- FeGa3 in No. 136: PBEsol (remark: without LO-TO splitting) highest zone-center phonon frequency 346 cm⁻¹ [expt.: highest zone-centre phonon 331.8 cm⁻¹ (tetragonal, single crystal, 100 K, polarised micro-Raman)]
- Ba2LaNbO6 in No. 87, uniaxial strain ∥ [100]: +0.8%: PBEsol energy relative to the unstrained cell 0.377 meV/atom, uniaxial stress, positive in tension 0.956 GPa
- Na2PbSnCl6 in No. 146: HSE06 computed band gap 4.17 eV
- HfTiGe2O8 in No. 65: r2SCAN formation energy -2.63 eV per atom
- In2GaAlO6 in No. 187, at 10 GPa: r2SCAN lattice constant a 3.245 Å, lattice constant c 11.79 Å, density 6.523 g/cm³, mean distance to the nearest neighbour 1.931 Å, shortest distance from O to its first shell of neighbours 1.837 Å, longest distance from O to its first shell of neighbours 2.152 Å
- MgScIrCu in No. 216: PBEsol bulk modulus 125 GPa
- SrRu2SiP in I4mm: PBEsol (remark: doubtful: it relaxed to a cell whose proportions differ from the given one's by over 8%) volume 17.3 Å³ per atom
- GaAl6P7 in No. 160: PET-OMat-S (machine-learned potential) volume 20.9 Å³ per atom